Computed values

zinc blende manganese telluride / HSE / bulk modulus 41 GPa [observed: MnTe (F-43m): bulk modulus 37 GPa (film, from Brillouin-scattering elastic constants)]
MgCdHg8S8Se2 (C2) / MACE-MPA-0 (machine-learned potential) / bulk modulus 47 GPa
In₅AlP₂As₄ (P3m1) / MACE-MPA-0 (machine-learned potential) / bulk modulus 60 GPa
TaNb2W2Mo (Cmmm) / PET-OMat-S (machine-learned potential) / bulk modulus 226 GPa
Rb₂TeBr₄I₂ (I4/m) / PET-MAD-S 1.6 (machine-learned potential) / bulk modulus 11 GPa
Ni₃PtSi₄ (Pm) / r²SCAN / bulk modulus 183 GPa
Pd₄AuZn₅ (P4/mmm) / PET-OMat-S (machine-learned potential) / bulk modulus 131 GPa
Hg2ZnCd3S2Se4 (P1) / HSE / bulk modulus 55 GPa
Ca4Zn3In (I4/mmm) / PET-OMat-S (machine-learned potential) / bulk modulus 32 GPa
RbNa₂P (Pmmn) / r²SCAN / bulk modulus 17 GPa
AgCu₉ (C2/m) / EAM (force field) / bulk modulus 141 GPa
In4Ga2SbP5 (C2/m) / PET-OMat-S (machine-learned potential) / bulk modulus 64 GPa